1. LaNiRuGe<sub>2</sub> [P4/nmm]: DFT (PBEsol) formation energy -0.71 eV atom⁻¹
2. LaCuGe [P63/mmc]: r2SCAN meta-GGA formation energy -0.76 eV atom⁻¹
3. CrPt5P [P4/mmm]: DFT (PBEsol) formation energy -0.34 eV atom⁻¹
4. Li2CdSiS2Se2 [Cc]: SevenNet-l3i5 (machine-learned potential) formation energy -0.90 eV atom⁻¹
5. Ag<sub>7</sub>Al [Fm-3m]: r2SCAN meta-GGA formation energy -0.02 eV atom⁻¹
6. MgGd<sub>3</sub>O [R-3m]: DFT (PBEsol) formation energy -1.24 eV atom⁻¹
7. YFe2C2 [I4/mmm]: HSE06 hybrid DFT formation energy 0.28 eV atom⁻¹
8. MnWP<sub>2</sub> [P6<sub>3</sub>/mmc]: AM05 formation energy -0.57 eV atom⁻¹
9. KLiTlP [R3m]: PBEsol+D3(BJ) formation energy -0.38 eV atom⁻¹
10. Ag<sub>8</sub>Pb [I4/mmm]: r2SCAN meta-GGA formation energy 0.04 eV atom⁻¹
11. Pt<sub>3</sub>Au [Cmmm]: RPA@r2SCAN formation energy 0.04 eV atom⁻¹
12. Ag<sub>3</sub>Cu<sub>5</sub> [Cm]: r2SCAN meta-GGA formation energy 0.12 eV atom⁻¹
13. RbTe<sub>3</sub> [C2/m]: DFT (PBEsol) formation energy -0.37 eV atom⁻¹
14. V<sub>3</sub>Ru<sub>3</sub>Ga<sub>2</sub> [R3m]: r2SCAN meta-GGA formation energy -0.44 eV atom⁻¹
15. BaLaNS [Pca2<sub>1</sub>]: HSE06 hybrid DFT formation energy -1.77 eV atom⁻¹
16. BaSiN2O8 [C2/m]: DFT (PBEsol) formation energy -1.18 eV atom⁻¹
17. Mn<sub>6</sub>GaSn [P4/mmm]: MACE-MPA-0 (machine-learned potential) (remark: not the ground state) formation energy 0.02 eV atom⁻¹
18. CSe<sub>2</sub> [P4<sub>2</sub>/mnm]: r2SCAN+D3(BJ) formation energy 0.68 eV atom⁻¹
19. Cu<sub>3</sub>LaAs<sub>2</sub> [P-3m1]: r2SCAN meta-GGA formation energy -0.62 eV atom⁻¹
20. Sc<sub>2</sub>SnTe [I-42d]: DFT (PBEsol) formation energy -0.33 eV atom⁻¹
21. Ta<sub>2</sub>As<sub>2</sub>SO [P-1]: MACE-MPA-0 (machine-learned potential) (remark: doubtful: it relaxed to a cell whose proportions differ from the given one's by over 8%) formation energy -0.94 eV atom⁻¹
22. LuPt<sub>2</sub>Al [Fm-3m]: BEEF-vdW formation energy -1.02 eV atom⁻¹
23. Pt<sub>3</sub>Sn [Fm-3m]: HSE06 hybrid DFT (remark: doubtful: it includes the strain energy of another functional's geometry) formation energy -0.40 eV atom⁻¹; vs measured: Pt3Sn (Pm-3m): formation enthalpy = -200 kJ/mol (give or take 0.022, at 298 K, by direct calorimetry)
24. ZrNbCu2Sn4 [Cm]: SevenNet-0 (machine-learned potential) formation energy -0.11 eV atom⁻¹
25. Cs2InBiI6 [R-3]: MS2 (remark: doubtful: it includes the strain energy of another functional's geometry) formation energy -1.07 eV atom⁻¹
26. Li<sub>8</sub>SnSiO<sub>8</sub> [Amm2]: DFT-LDA (remark: doubtful: it includes the strain energy of another functional's geometry) formation energy -2.34 eV atom⁻¹
27. BaSBr [Immm]: DFT-LDA (remark: doubtful: it includes the strain energy of another functional's geometry) formation energy -2.02 eV atom⁻¹
28. LaSc<sub>6</sub>InN<sub>8</sub> [C2/m]: DFT-LDA (remark: doubtful: it includes the strain energy of another functional's geometry) formation energy -1.79 eV atom⁻¹
29. ScAu<sub>6</sub>Bi [P4/mmm]: AM05 (remark: doubtful: it includes the strain energy of another functional's geometry) formation energy -0.23 eV atom⁻¹
30. CoNi<sub>2</sub>Ge<sub>4</sub> [C2/m]: DFT (PBEsol) formation energy -0.25 eV atom⁻¹
31. Cr<sub>2</sub>NiB<sub>2</sub> [Immm]: r2SCAN-L (remark: doubtful: it includes the strain energy of another functional's geometry) formation energy -0.31 eV atom⁻¹
32. Nb<sub>2</sub>Sn<sub>3</sub>S<sub>6</sub>Se<sub>4</sub> [P3m1]: rev-vdW-DF2 formation energy -0.63 eV atom⁻¹